crystal	symmetry	system	theory	remark	result	lab value
gray As	R-3m	-	r2SCAN+D3(BJ)	-	C44 42.77 GPa; Poisson's ratio from the Hill-averaged bulk and shear moduli 0.207	C44 = 22.5 GPa (single crystal, ultrasonic pulse echo)
AlInGa2O6	R3, rhombohedral	cadmium atom occupying an aluminum lattice site, substitution level 1/4	PBEsol+D3(BJ)	-	total spin magnetic moment of the cell 1 μB; largest atomic spin magnetic moment 0.139 μB	-
ordered Hf0.5Zr0.5O2	Pc, monoclinic	neutral oxygen monovacancy (site 1 of 4), 24-atom simulation cell, with respect to the elemental phases	MACE-MPA-0 (machine-learned potential)	-	defect formation energy 5.99 eV	-
Sc2Ge2Te5	P-3m1, trigonal	antimony atom occupying a tellurium lattice site (next to 6 Ge), substitution level 1/20	rev-vdW-DF2	-	calculated largest energy gap near the Fermi level 0.488 eV; calculated ε(lowest unoccupied) − ε(highest occupied) 0.000 eV	-
B2 CoFe	Pm-3m	(110) surface, 11.9 Å film	PBE	-	workfunction 4.85 eV	-
GaSc2AlO6	R3	-	LDA	doubtful	hole effective mass m_h* harmonically averaged over directions 2.485 m_0	-
Hf2Zr2CN3	R3m, rhombohedral	-	r2SCAN	-	density of electronic states g(E) within roughly 0.4 eV on either side of the Fermi level 0.270 states/eV per atom	-
Fe3CoPtNi	Amm2, orthorhombic	-	MACE-MPA-0 (machine-learned potential)	-	V/N 12.4 Å³/atom	-
CoNiSi4	R-3m	Ge substituting for Si (10-fold site), 1 in 16	PBE	-	density of electronic states g(E) within roughly 0.4 eV on either side of the Fermi level 0.217 states/eV per atom	-
rock-salt SrS	Fm-3m, cubic	-	PBEsol	-	bulk modulus 53 GPa	bulk modulus = 58 GPa (powder)
Ge2BiSbTeSe4	Cm, monoclinic	-	LDA	-	V/N 26.5 Å³/atom	-
Zr2InC MAX phase	-	tin atom occupying an indium lattice site, substitution level 1/8	PBEsol	-	energy of substitution -0.64 eV	-